According to PBE0, ScYAlN3 (P3m1) has a calculated Eg^dir of 3.307 eV.

According to HSE06@PBE, hexagonal La2O2S (+3% biaxial strain in the (0001) plane) has a calculated Eg^dir of 5.013 eV.

According to PBE0, cubic BAs (F-43m) (at 12 GPa) has a calculated Eg^dir of 4.978 eV. Experimentally, BAs (zinc blende, F-43m) at ambient pressure has a smallest direct gap of 4.12 eV (300 K, spectroscopic ellipsometry).

According to MS2, CdZn3O4 (P-43m) (on the lattice of MgZn3O4) has a calculated Eg^dir of 0.322 eV. In experiments on CdZn3O4 (alloy, P63mc), the band gap is 2.46 eV (film, near-band-edge luminescence).

At the HSE06@PBE level, HfPtSi (F-43m) (+1.2% biaxial strain in the (001) plane) shows a calculated Eg^dir of 2.624 eV.

According to GW (G0W0@PBEsol), sphalerite-type CdTe (+2% biaxial strain in the (001) plane) has a calculated Eg^dir of 1.177 eV. In experiments on unstrained CdTe (F-43m), the band gap is 1.4 eV (298 K, direct).

At the GGA-PBEsol level, greenockite (CdS) (+1.5% biaxial strain in the (0001) plane, other dimensions held) shows a calculated Eg^dir of 1.040 eV. In experiments on unstrained CdS (P63mc), the band gap is 2.5 eV.

At the r2SCAN meta-GGA level, B3 ZnO (+1.2% uniaxial strain along [110]) shows a calculated Eg^dir of 1.084 eV. In the lab, unstrained ZnO (zinc blende, F-43m) shows a band gap of 3.27 eV.

According to GW (G0W0@PBE), cubic GaP (on the lattice of AlP) has a calculated Eg^dir of 2.628 eV. When unstrained GaP (zincblende, F-43m) is measured, the smallest direct gap is 2.78 eV (300 K).

According to GW (G0W0@PBE), w-BN (+2% biaxial strain in the (10-10) plane) has a calculated Eg^dir of 9.993 eV. In experiments on BN (hexagonal (layered), P63/mmc), the smallest direct gap is 6.42 eV (film, 300 K, photocurrent excitation spectroscopy).

According to DFT-LDA, 6H-SiC has a calculated Eg^dir of 3.080 eV. In the lab, SiC (3C, F-43m) shows a smallest direct gap of 6.0 eV (298 K).

According to MS2, ScAl3N4 (P3m1) has a calculated Eg^dir of 3.176 eV.

According to HSE06@PBE, LiF (Fm-3m) has a calculated Eg^dir of 11.44 eV. Experimentally, it has a band gap of 13.7 eV (single crystal, optical absorption).

According to r2SCAN meta-GGA, BPS4 (I-4) has a calculated Eg^dir of 2.678 eV. Experiment gives BPS4 (alloy, Ibam) a band gap of 3.3 eV (UV-vis-NIR spectroscopy).

According to r2SCAN+D3(BJ), zincblende ZnSe (F-43m) has a calculated Eg^dir of 1.975 eV. In the lab, it shows a band gap of 2.67 eV (300 K, direct).

At the PBEsol+D3 level, Al3PAs2 (I-4m2) shows a calculated Eg^dir of 1.751 eV.

At the HSE06 hybrid DFT level, frankdicksonite (BaF2) (at 7.5 GPa) shows a calculated Eg^dir of 9.482 eV. In experiments on BaF2 (Fm-3m) at ambient pressure, the smallest direct gap is 11.0 eV (far-UV reflectance).

According to HSEsol, zincblende BP (F-43m) has a calculated Eg^dir of 4.343 eV. In the lab, BP (F-43m) shows a smallest direct gap of 4.25 eV (film, photo- and electroreflectance).

At the HSE06@PBE level, gahnite (ZnAl2O4) (at 12 GPa) shows a calculated Eg^dir of 6.428 eV.

According to rSCAN, alpha-GeTe (R3m) (+1.5% biaxial strain in the (0001) plane) has a calculated Eg^dir of 0.833 eV.

According to DFT-LDA, InGaAl2N4 (P-42m) has a calculated Eg^dir of 2.075 eV.

According to rSCAN, SiGe (P-3m1) has a calculated Eg^dir of 0.405 eV.

According to GW (G0W0@PBE), anatase HfO2 has a calculated Eg^dir of 6.639 eV. Experimentally, HfO2 (phase not stated) has a smallest direct gap of 5.9 eV.

At the HSE06@PBE level, CdZnS2 (P-4m2) (at 0.5 GPa) shows a calculated Eg^dir of 2.541 eV.

At the HSE06 hybrid DFT level, Cs2PbCl6 (Fm-3m) (-1.2% biaxial strain in the (001) plane) shows a calculated Eg^dir of 2.464 eV.

At the GGA-PBE level, zinc-blende BeS (F-43m) (at 6 GPa) shows a calculated Eg^dir of 6.041 eV.

At the RPBE+D3 level, hexagonal La2O3 (P-3m1) shows a calculated Eg^dir of 4.090 eV. As measured, La2O3 (C-form, Ia-3) has an optical gap of 5.6 eV (film, onset of strong absorption, UV absorption edge).

According to DFT-LDA, alpha-LiMgP has a calculated Eg^dir of 2.340 eV.

At the HSE06 hybrid DFT level, MgCdSe2 (R-3m) (on the lattice of MgZnSe2) shows a calculated Eg^dir of 1.850 eV.

At the HSE06@PBE level, rocksalt SrTe (+2.4% biaxial strain in the (111) plane) shows a calculated Eg^dir of 3.159 eV. In experiments on unstrained SrTe (Fm-3m), the smallest direct gap is 3.6 eV (optical spectroscopy).

At the GGA-PBEsol level, rutile-type SiO2 shows a calculated Eg^dir of 5.379 eV. Measurements on it find an optical gap of 8.75 eV (single crystal, 290 K, optical absorption threshold).

According to HSE06 hybrid DFT, Cu2O (Pn-3m) (at 16 GPa) has a calculated Eg^dir of 2.124 eV. As measured, Cu2O (Pn-3m) at ambient pressure has a band gap of 2.0 eV (0 K).